With HISS, we obtain for a (11$\bar{2}$0) slab of CdZn$_2$S$_2$Te (No. 156) (thickness t = 4.1 Å) an E$_{vac}$ − E$_{VBM}$ of 6.69 eV. With MS2, we obtain for Mo on the Zn site in ordered chalcopyrite zinc tin phosphide (1 in every 8 substituted) (remark: doubtful: it includes the strain energy of another functional's geometry) a substitution energy E$_{sub}$ of 2.12 eV. Calculations on IrNi$_6$Ag (No. 69) with r2SCAN yield a DOS within ~0.4 eV of E$_F$ of 1.076 states/eV per atom, a spin polarization around the Fermi energy of -62.37 % and a maximum spin magnetic moment on a single atom of 0.770 μB. Calculations on O on the F site (next to 6 F and 3 La) in trigonal lanthanum trifluoride (1 in every 54 substituted) with HSE06 yield an a of 7.212 angstrom, a c-axis lattice parameter of 7.353 angstrom, a mean dopant–neighbour distance over the 9 closest atoms of 2.704 angstrom and a change in cell volume per atom of 0.332 %. With PET-OMat-S (machine-learned potential), we obtain for AgNiPd$_3$Sn (No. 160) a V/N of 16.6 Å^3/atom. With r2SCAN, we obtain for La on the Y site in Y$_3$Ni$_2$AuIn$_3$ (No. 157) (1 in every 9 substituted) a DOS within ~0.4 eV of E$_F$ of 0.591 states/eV per atom. With PBEsol, we obtain for Cd on the Cu site in wurtz-stannite MgCu$_2$SiSe$_4$ (1 in every 8 substituted) a calculated maximum gap around the Fermi energy of 0.694 eV and a calculated energy gap between occupied and unoccupied states of 0.000 eV. Experimentally, bulk TeO2 (alpha-TeO2 (paratellurite), P41212) has a smallest direct gap of 3.79 eV (powder, diffuse reflectance spectroscopy). Calculations on the (101) surface of alpha-TeO2 (P41212) (12.2 Å film) with HSE06 yield a calculated E$_g$^dir of 3.734 eV. Calculations on Zn on the Ga site in CaRh$_2$GaGe (No. 107) (1 in every 5 substituted) with HSE06 yield a substitution energy E$_{sub}$ of 0.93 eV. With optPBE-vdW, we obtain for a (010) slab of CdZn$_4$S$_2$Te$_3$ (No. 8) (thickness t = 8.3 Å) an electron affinity of 3.91 eV. Calculations on an isolated sheet of TaGaOCl4 (C2) (1 layer) with HSE06 yield a calculated E$_g$^dir of 3.191 eV and a directional harmonic mean hole mass ⟨1/m$_h$*⟩⁻¹ of 0.679 m₀. Calculations on a neutral Se vacancy (site 2 of 3) in Ta2PdSe6 (C2/m) (27-atom cell) with HSE06 yield a DOS within ~0.4 eV of E$_F$ of 0.141 states/eV per atom. With HSE06, we obtain for the (101) surface of NbPd2Al3 (P4/mmm) (8.5 Å film) a DOS within ~0.2 eV of E$_F$ of 0.413 states/eV per atom. Calculations on a (100) slab of Rh$_3$Pt$_7$ (No. 12) (thickness t = 13.7 Å) with SOGGA yield a work function φ of 4.89 eV. In experiments on bulk U2RhC2 (I4/mmm), the band gap is 0 eV (a metal, no gap). With mBEEF, we obtain for a (001) slab of U$_2$RhC$_2$ (No. 139) (thickness t = 12.3 Å) a calculated E$_g$ of 0.00 eV. With AM05, we obtain for a neutral O interstitial defect in Pt$_4$CuAl$_7$ (No. 160) (48-atom supercell) a DOS within ~0.4 eV of E$_F$ of 0.378 states/eV per atom.